cubic Ba1 O6 Ru2 (Fm-3m)
functional: r²SCAN+rVV10
calculated minimum vertical gap between the valence and conduction bands: 0.31 eV

zinc blende ZnS (F-43m)
functional: HSE06 hybrid DFT
calculated minimum vertical gap between the valence and conduction bands: 3.28 eV
crystallographic density D_x: 4.05 g/cm^3
energy relative to the most stable decomposition products: -604 meV/atom
experiment: band gap = 3.6 eV (β, 0 K), density = 4.088 g/cm³ (sphalerite, at STP)

trigonal Al1 K1 O4 Ti1 (P31c)
functional: r2SCAN meta-GGA
calculated minimum vertical gap between the valence and conduction bands: 4.99 eV

Ba2GaNbO6 (Fm-3m), no spin
functional: r2SCAN meta-GGA
calculated minimum vertical gap between the valence and conduction bands: 3.79 eV

tetragonal O3 Rb1 V1 (P4mm)
functional: r²SCAN+rVV10
calculated minimum vertical gap between the valence and conduction bands: 1.30 eV
experiment: O3 Rb1 V1 (Pbcm): band gap = 3.1 eV (powder, 295 K, diffuse reflectance)

triclinic Cu1 O2 Pb1 Tl1 (P-1)
functional: r²SCAN+rVV10
calculated minimum vertical gap between the valence and conduction bands: 0.82 eV

tetragonal Cl2 K4 Mn1 Te2 (P42/mmc)
functional: r²SCAN+rVV10
calculated minimum vertical gap between the valence and conduction bands: 2.60 eV

tetragonal Pt1 Te2 Zn1 (P42/mmc)
functional: HSE06 hybrid DFT
calculated minimum vertical gap between the valence and conduction bands: 1.42 eV

monoclinic B2 Be2 Na4 O7 (C2)
functional: HSE06 hybrid DFT
calculated minimum vertical gap between the valence and conduction bands: 5.69 eV

NbS4 (C2/m), no spin
functional: HSEsol
calculated minimum vertical gap between the valence and conduction bands: 1.64 eV
crystallographic density D_x: 2.92 g/cm^3
experiment: NbS4 (amorphous): density = 3.38 g/cm³ (mechanochemically prepared powder, gas pycnometry)

monoclinic Ac1 N1 O2 Si1 (P21)
functional: HSE06 hybrid DFT
calculated minimum vertical gap between the valence and conduction bands: 4.68 eV

orthorhombic Li2 Se1 (Pnma)
functional: HSE06 hybrid DFT
calculated minimum vertical gap between the valence and conduction bands: 4.09 eV